Calculated properties

GeMo₂O₆ in No. 136 / r2SCAN / theoretical density: 6.35 g/cm^3 / energy above the convex hull of competing phases: 32 meV atom⁻¹ / E_coh: 5.56 eV per atom / electronic DOS g(EF): 0.11 per eV per atom
ZnGaON in No. 31 / r2SCAN / cell volume per atom: 12.1 A^3/atom
KGaTe₂ (potassium gallium telluride) in No. 140 / HSE06 / net spin moment: 0.00 Bohr magnetons per atom
Pd-Pt-Cd-Pb compound PdPtCdPb in No. 63 / r2SCAN / theoretical density: 13.45 g/cm^3 / E_coh: 3.75 eV per atom / electronic DOS g(EF): 0.32 per eV per atom
YTiNbO₆ (yttrium titanium niobium oxide) in No. 14 / r2SCAN / theoretical density: 5.12 g/cm^3 / energy above the convex hull of competing phases: 7 meV atom⁻¹ / E_coh: 7.00 eV per atom
Bi₂CuO₄ (bismuth copper oxide) in No. 55 / HSE06 / calculated energy gap: 3.07 eV [experiment: Bi2CuO4 (P4/ncc): band gap 1.7 eV]
V₂W₂O₁₁ (vanadium tungsten oxide) in No. 166 / DD-r2SCANH with spin-orbit coupling / calculated energy gap: 2.92 eV
Ca2LaAl3Sn2O12 in I41/acd, neutral O vacancy / r2SCAN+rVV10 / net moment change per monovacancy (ΔM_vac): 0.00 μB
BaTe₂ (barium telluride) in No. 140, elements: metals / r2SCAN+rVV10 / energy cost of the most favourable interchange of two atoms of different species: 3.44 eV
Hf₂Sb (hafnium antimonide) in No. 139, (001)-oriented surface / r2SCAN / surface energy γ: 1.25 J/m^2
CsLa₂PS₂ in No. 194, (0001)-oriented surface / r2SCAN+rVV10 / semi-local DFT electron affinity (EA): 0.21 eV / semilocal IP: 1.63 eV
Rb₄K₄Hg₃CdTe₄ in No. 99, (212)-oriented surface / r2SCAN+rVV10 / surface energy γ: 0.31 J/m^2
Ge₂TeSe in No. 26 / r2SCAN+rVV10 / cell volume per atom: 26.1 A^3/atom
Cu₂Mg₇Zn₁₉Te₂₇ (copper magnesium zinc telluride) in No. 44 / r2SCAN / shear modulus μ: 22 GPa / E: 56 GPa
ErAs in Fm-3m / r2SCAN / cell volume per atom: 23.7 A^3/atom [experiment: volume 23.54 Å³/atom (diffraction)]
SmGaO₃ (samarium gallium oxide) in No. 167 / r2SCAN / cell volume per atom: 11.2 A^3/atom
Mg₁₅BeSn₁₅SiP₃₂ in No. 81 / r2SCANh / formation energy per atom: -0.42 eV per atom
NiCu₄₄Ge₅ (nickel copper germanide) in No. 25, (001)-oriented surface / r2SCAN (remark: on the NiCu2Ge2 side of (001), next to Cu and Ni) / DFT-r2SCAN reaction barrier for H₂O dissociation starting from the free molecule and clean surface: 0.03 eV / Ea(H₂O* dissociation, r2SCAN): 0.71 eV / TS energy for H₂O bond scission calculated with the r2SCAN meta-GGA: 0.03 eV / r2SCAN energy of H₂O fragments coadsorbed on neighboring sites: -1.22 eV
MgAl2S4 in P4122 / r2SCAN+rVV10 / net spin moment: 0.00 Bohr magnetons per atom
Nb2WO8 in Pmn21 / r2SCAN / theoretical density: 5.36 g/cm^3 / energy above the convex hull of competing phases: 9 meV atom⁻¹ / E_coh: 6.63 eV per atom
CmGa₁₅As₁₆ in No. 217 / r2SCAN / theoretical density: 5.50 g/cm^3 / energy above the convex hull of competing phases: 74 meV atom⁻¹ / E_coh: 3.34 eV per atom
NdTbGaAlO₆ in No. 2, (-112)-oriented surface, against: GaN / band alignment (HSE06, as a correction to r2SCAN) (remark: 4f levels left out) / HSE06 conduction band offset relative to GaN: 2.09 eV / HSE06 valence band offset (hole barrier) from GaN: 1.53 eV / HSE06 limiting barrier height from GaN at the most stable surface: 1.53 eV
Li2La5Y3Si6O24(O2) in P3 / HSE06 / calculated energy gap: 5.04 eV
Ti₇TcO₁₆ (titanium technetium oxide) in No. 15 / r2SCAN / highest magnetic moment on any atom: 1.62 μB / saturation magnetization: 0.00 T / lowest energy among non-FM spin configurations, referenced to FM: -6 meV per magnetic atom
Ni₄PdPtIr₂O₁₆ in No. 35, (010)-oriented surface / r2SCAN / surface energy γ: 0.68 J/m^2
MgBe₁₀C₄N₂ in No. 166 / r2SCAN / bulk modulus B: 201 GPa
La₂Be₂O₅ (lanthanum beryllium oxide) in No. 15 / r2SCAN / bulk modulus B: 153 GPa
MgInO(BO₃) in No. 62 / r2SCAN / formation energy per atom: -2.50 eV per atom
Ba₇Sr₆Hg(O₂)₁₄ in No. 1, (010)-oriented surface / r2SCAN (remark: may be polar) / surface energy γ: 0.61 J/m^2
AgTaF8 in Cmcm / r2SCAN+rVV10 / shear modulus μ: 18 GPa / E: 46 GPa
ZnGa₂₃Nb₅PO₄₈ in No. 1 / r2SCAN (remark: the magnetic order is undecided) / net spin moment: 0.01 Bohr magnetons per atom
K₄Bi₃SbO₁₂ in No. 146, (0001)-oriented surface / r2SCAN / surface energy γ: 0.25 J/m^2